DFT results

HSE06 gives rhombohedral CaIrGe2 [R-3m, rhombohedral] an elastic stiffness constant C13 of 49.44 GPa, an elastic stiffness constant C33 of 85.36 GPa, an elastic stiffness constant C44 of 40.66 GPa, a Hill-averaged Poisson ratio of 0.350, a polycrystalline longitudinal sound velocity of 3.977 km/s and a transverse elastic wave velocity in the polycrystal of 1.912 km/s.
vdW-DF-C09 predicts that monoclinic LaAlSeS [Pm, monoclinic] (remark: doubtful: it includes the strain energy of another functional's geometry) has a formation enthalpy of -1.53 eV per atom.
r2SCAN gives hexagonal La3ZnAl3Si2 [P-62m, hexagonal] a ρ of 5.075 g/cc, a nearest-neighbor distance averaged over all atoms of 2.859 Å, a lattice constant a of 7.292 Å, a cell length c of 4.399 Å and an avg. NN distance at the La site (11 neighbors) of 3.257 Å.
rMS-RPBEl gives tetragonal MgAgAs [P4/nmm, tetragonal] a N(E) within ~0.2 eV of EF of 0.067 states/eV per atom.
r2SCAN predicts that cubic Ca2CdTeO6 [Fm-3m, cubic] has a calculated bandgap of 2.49 eV. In experiments on Ca2CdTeO6 (P21/c), the band gap is 3.9 eV (powder, diffuse reflectance).
TASK predicts that cubic Sc3ZnN [Pm-3m, cubic] (remark: doubtful: the average over energy may be far from the value at the Fermi level itself, and can even change the other way) has a N(E) within ~0.2 eV of EF of 0.186 states/eV per atom.
PBEsol gives orthorhombic MgB2C2 [Pnnm, orthorhombic] a volume per atom of 9.2 Å3/atom.
PET-MAD-S 1.6 (machine-learned potential) gives tetragonal ordered Cd0.2Hg0.8Se0.4Te0.6 [I-4m2, tetragonal] (remark: without LO-TO splitting) a highest Γ-point phonon frequency of 155 cm-1.
rev-vdW-DF2 predicts that ε-InSe [P-6m2, hexagonal] (-3% [0001] uniaxial strain) has a volume per atom of 29.4 Å3/atom.
PBEsol predicts that tetragonal Rb2AsCl5 [I4mm, tetragonal] has a volume per atom of 30.5 Å3/atom.
PBEsol predicts that monoclinic Hf4CO [P2/m, monoclinic] has a calculated bandgap of 0.00 eV.
PBEsol predicts that tetragonal Mn2FePb [P4/mmm, tetragonal] (remark: doubtful) has a N(E) within ~0.2 eV of EF of 0.854 states/eV per atom.